First-principles data

| crystal | space group | case | functional | remark | result | experiment |
|---|---|---|---|---|---|---|
| Ni2GaGe2 | Pmmn | (100) surface, 6.0 Å film | GGA-PBEsol | - | surface energy 1.03 J/m2 | - |
| KLaTa2O6 | Fm-3m | - | HSE | - | electronic density of states near the Fermi level (within about 0.4 eV) 0.254 states/eV per atom | - |
| Ti2SbTe2 | R-3m | sheet, 2 layers | HSE06+D3(BJ) | - | vacuum work function 4.71 eV | - |
| MgO6PoSr2 | C2/m, #12 | - | r²SCAN | - | computed largest gap near EF 3.222 eV; computed gap between the highest occupied and lowest unoccupied levels 1.716 eV | - |
| La2Cu4GeP3 | P-4m2 | - | r²SCAN | - | electronic density of states near the Fermi level (within about 0.4 eV) 0.162 states/eV per atom | - |
| Ca3SiO5 | P63mc | neutral Si vacancy, 36-atom cell | r²SCAN | doubtful: the cell isn't fully relaxed | net spin magnetization integrated over the cell 4 μ_B; largest single-site spin moment (m_max) 0.749 μ_B | - |
| AuInLa3Mg2Pt2 | Amm2, #38 | neutral Mg antisite on the In site, 36-atom supercell, elemental reference states | HSE | doubtful: it includes the strain energy of another functional's geometry | formation energy E_f 0.35 eV | - |
| N5Ta4 | I4/m, #87 | - | mBEEF | - | electronic density of states near the Fermi level (within about 0.4 eV) 0.181 states/eV per atom | - |
| Sr6SiSn2 | P31m | neutral Sn vacancy, 27-atom cell | HSE | - | computed gap between the highest occupied and lowest unoccupied levels 0.000 eV; net spin magnetization integrated over the cell 2 μ_B; largest single-site spin moment (m_max) 0.073 μ_B | - |
| Ca2RuSi2 | C2/m, #12 | (010) slab, 8.5 Å thick | r²SCAN | - | vacuum work function 3.33 eV | - |
| Ga2Ni5Pt2 | C2/m, #12 | (100) slab, 10.5 Å thick | GGA-PBEsol | - | vacuum work function 4.63 eV | - |
| CuPt2 | - | (0001)-cut slab, film thickness ~13 Å | GGA-PBEsol | - | electronic density of states near the Fermi level (within about 0.2 eV) 1.036 states/eV per atom | - |
| Hf2ZrS3Se3 | P31m | sheet, 3 layers | rVV10 | doubtful | CBM depth below vacuum 5.25 eV | - |
| In3PtSc4 | P4/mmm, #123 | (110) slab, 4.6 Å thick | r²SCAN | - | surface energy 1.05 J/m2 | - |
| BaO | P63/mmc, #194 | (10-10) slab, 15.6 Å thick | HSEsol | - | E_vac − E_VBM 3.56 eV | BaO (Fm-3m): ionisation energy = 5 eV (photoemission threshold) |
| Co4PtAl5 | P4/mmm | (110) surface, 4.0 Å film | GGA-PBEsol | - | ⟨dNN⟩ 2.431 Å; distance between the top and bottom atomic planes of the slab 2.267 Å; shortest interatomic distance 2.419 Å | - |
| HgS2Zn | Pmc21, #26 | - | SevenNet-l3i5 (machine-learned potential) | - | incompressibility 56 GPa | - |
| AuY2 | Pnma, #62 | - | r2SCAN+D3(BJ) | - | mean atomic volume 25.9 Å^3/atom | volume = 26.05 Å³/atom (293 K, diffraction) |
| C3MoTi2 | Pnma, #62 | Hf incorporated on the Ti sublattice (site 1 of 2), 1 of 16 replaced | r²SCAN | - | substitution energy 0.23 eV | - |
| YPd2Si | P63/mmc | - | AM05 | doubtful: it includes the strain energy of another functional's geometry | formation energy -0.92 eV atom⁻¹ | - |
| Se6Sn2Te | C2/m, #12 | two-dimensional crystal, 1-layer | r2SCAN+D3(BJ) | - | formation energy -0.21 eV atom⁻¹ | - |
| BaCl4Pd | Pbcn, #60 | - | HISS | - | computed direct gap Eg,dir 4.019 eV | - |
| Br4HgIn2Pb | C2/m, #12 | - | GGA-PBEsol | - | electron band mass 0.30 m₀ | - |
| A15 Mo3Sn | Pm-3n, #223 | Ir incorporated on the Sn sublattice, 1 of 8 replaced | DFT-LDA | - | electronic density of states near the Fermi level (within about 0.4 eV) 0.636 states/eV per atom | - |
| CaGeSr | P-62m, #189 | - | r2SCAN+D3(BJ) | - | mean atomic volume 30.0 Å^3/atom | CaGeSr (Pnma): volume = 30.77 Å³/atom (diffraction) |
| AuCaZn3 | I4mm, #107 | (100) slab, 6.1 Å thick | GGA-PBEsol | - | vacuum work function 3.55 eV | - |
| CsKS | P4/nmm, #129 | neutral K vacancy, 24-atom host supercell | HSE | - | net spin magnetization integrated over the cell 1 μ_B; largest single-site spin moment (m_max) 0.209 μ_B | - |
| antiperovskite Sr3SnO | Pm-3m | - | SevenNet-l3i5 (machine-learned potential) | - | longitudinal acoustic velocity (polycrystalline average) 3.605 km/s; transverse elastic wave velocity in the polycrystal 2.023 km/s; Debye temperature from elastic constants 221.2 K | - |
| gamma-Nb4N3 | I4/mmm | Zn substituting for Nb (5-fold site), 1 in 20 | r2SCAN+SOC | - | electronic density of states near the Fermi level (within about 0.4 eV) 0.380 states/eV per atom | - |
| S3Sc2 | Fddd, #70 | La incorporated on the Sc sublattice (site 2 of 2), doped with 12.5% lanthanum | HSE | - | lattice parameter a 7.660 Å; b-axis length 10.67 Å; cell parameter along the c axis 22.25 Å; ⟨d⟩ from the doped site to its 6 NNs 2.803 Å; change in average atomic volume 6.446 % | - |
| In3Pd2 | P-3m1, #164 | Ti incorporated on the In sublattice (6-fold site), 1 of 18 replaced | r²SCAN | - | electronic density of states near the Fermi level (within about 0.4 eV) 0.352 states/eV per atom | - |
| MgS3Zn2 | Cmc21, #36 | (100) slab, 5.8 Å thick | r²SCAN | - | computed band-gap energy 3.69 eV | - |